Simulation summary

crystal; symmetry; functional; atomic volume [Å³ per atom]; lab value
ordered YAl0.25Ga0.75O3; P-1; r2SCAN; 10.8; -
KMg4Bi3; R-3m; r2SCAN; 32.1; -
Ca2ScCuO6; Fm-3m; SevenNet-0 (machine-learned potential); 11.9; -
ordered MgSi0.5Ge0.5O3; Cm; r2SCAN; 10.7; -
Au2CuGa2; Fmm2; r2SCAN; 16.0; -
Ti2Mo3; C2/m; r2SCAN; 15.9; -
LaYBi2; R-3m; PET-OMat-S (machine-learned potential); 34.4; -
TiCoSi; Pnma; r2SCAN; 12.8; -
NP-LaPdSn; -; PBEsol; 23.6; -
Pb2Cd2SnSe5; R-3m; SevenNet-0 (machine-learned potential); 26.9; -
WPd4; I4/m; EAM (force field); 15.5; -
Rb2InBiCl6; R3; PBEsol; 34.2; -
Ir3Pt2Pd; P-1; HSE06; 14.5; -
BeZnSe2; Pmn21; PET-MAD-S 1.6 (machine-learned potential); 19.8; -
YPd2Zn4; P42/mnm; r2SCAN; 16.6; -
Ag5AuCu10; Immm; PBEsol; 13.5; -
CaSnTeO6; P312; MACE-MPA-0 (machine-learned potential); 14.0; -
FePd8Ni2; C2/m; PET-OMat-S (machine-learned potential); 14.3; -
β-NaFeO2-type magnesium tin nitride; -; PBEsol; 13.9; -
manganese aluminum boride MAB phase; -; r2SCAN; 8.9; volume = 9.35 Å³/atom (diffraction)
Mo8AlCdGe2C4; Imm2; PET-MAD-S 1.6 (machine-learned potential); 13.7; -
ordered Ga0.5Al0.5Te0.5S0.5; P3m1; HSE06+D3; 26.5; -
La10ZnAgPb6; P-31m; PBEsol; 30.8; -
strontium zinc oxide (SrZnO2); P3121; r2SCAN; 15.2; SrZnO2 (Pnma): volume = 13.90 Å³/atom (diffraction)